Calculations on Pd$_2$SrAs$_2$ (space group I4/mmm) with linear response in PBEsol yield a λ of 0.65. When Pd2SrAs2 (I4/mmm) is measured, the electron–phonon coupling constant is 0.443 (by McMillan's formula, inverted McMillan formula from Tc and the Debye temperature).
With r2SCAN+rVV10, we obtain for ZnAgCsTe$_2$ (space group P2$_1$/c) an average volume per atom of 30.8 Å³ per atom.
With r2SCAN+rVV10, we obtain for AgNaO (space group I4/mmm) a ρ$_{calc}$ of 4.86 g/cm3, a formation energy ΔE$_{cp}$ relative to the most competing phases of -16 meV per atom and a cohesive energy per atom of 3.28 eV per atom.
With r2SCAN meta-GGA, we obtain for ZrTa2Tc2Os (space group Cmmm) an electron-phonon resistivity at 300 K of 4.8 μΩ·cm.
With r2SCAN meta-GGA, we obtain for MoNbKO$_6$ (space group P1) a calculated Kane energy at the minimum direct band gap of 0.00 eV.
With r2SCAN+rVV10 with independent particles and HSE06's gap, where absorption reaches 1 per μm, we obtain for Cs3AgAuI5 (space group Cc) (gap: HSE06, wavelength: 1550, thickness: 500) (remark: by direct transitions alone, 0.21 eV above the indirect gap) a photon energy at which the absorption coefficient reaches 1 μm⁻¹ of 3.24 eV.
With r2SCAN meta-GGA, we obtain for sodium tetrafluoroaurate (NaAuF$_4$) (space group I4/mcm) a low-frequency dielectric constant of 4.9.
With r2SCAN meta-GGA, we obtain for ZnCdLi (space group P3m1) a heat of formation of -0.14 eV per atom.
With r2SCAN meta-GGA, we obtain for Hg$_6$Th (space group P4/mmm) a ρ$_{calc}$ of 13.22 g/cm3, a formation energy ΔE$_{cp}$ relative to the most competing phases of 13 meV per atom, a cohesive energy per atom of 1.41 eV per atom and a N(E$_F$) of 0.44 per eV per atom.
Calculations on cesium uranate (Cs$_2$UO$_4$) (space group I4/mmm) (temperature: 300) with Boltzmann equation in PET-OMat, on a structure that the potential relaxed and DFT didn't yield a mean phonon thermal conductivity κ$_{ph}$ at 300 K from the Peierls-Boltzmann equation with a learned interatomic potential of 3.29 W m-1 K-1, a lattice contribution to the thermal conductivity at 300 K, maximum over all directions (Boltzmann transport, machine-learnt potential) of 4.52 W m-1 K-1, a lowest principal lattice thermal conductivity (LTC) at 300 K from a phonon BTE calculation with a machine learning potential (MLP) of 0.85 W m-1 K-1, a κ$_L$,max/κ$_L$,min at 300 K (MLIP, BTE) of 5.32, a direction-averaged LTC in the isotopically pure limit at 300 K (MLP-based phonon BTE) of 3.31 W m-1 K-1 and a mode-averaged relative phonon linewidth ⟨Γ/ω⟩ (MLFF + BTE, 300 K) of 3.4 %.
Calculations on K$_2$CsAs (space group Fm$\bar{3}$m) with HSE06 hybrid DFT yield a calculated band gap of 1.73 eV.
Calculations on TeBr2Cl2 (space group P2/c) with r2SCAN+rVV10 with independent particles and HSE06's gap, where absorption reaches 1 per μm (remark: by direct transitions alone, 0.03 eV above the indirect gap) yield a photon energy at which the absorption coefficient reaches 1 μm⁻¹ of 3.14 eV.